Ga2Te5 (I4/m), Pb substituting for Ga, 1 in 16 | HSE | theoretical largest gap near E$_F$ 0.648 eV | total spin moment per cell 1 μ_B | largest local spin magnetic moment μ$_{spin}$ 0.151 μ_B [experiment: Ga2Te5 (I4/m): smallest direct gap 1.36 eV (film, optical absorption corrected for scattering)]
orthorhombic LiFePO$_4$ (#63), chromium-on-iron substitution, 1 in 4 | HISS (remark: doubtful) | theoretical largest gap near E$_F$ 4.404 eV
CaMn2SnO6 (R3) | HSE | theoretical largest gap near E$_F$ 2.132 eV | theoretical ε(lowest unoccupied) − ε(highest occupied) 2.132 eV | largest local spin magnetic moment μ$_{spin}$ 4.325 μ_B
trigonal Ba$_3$ZrTi$_2$O$_9$ (#164), neutral fluorine interstitial, 30-atom cell | PBEsol+U | theoretical largest gap near E$_F$ 1.829 eV | theoretical ε(lowest unoccupied) − ε(highest occupied) 0.000 eV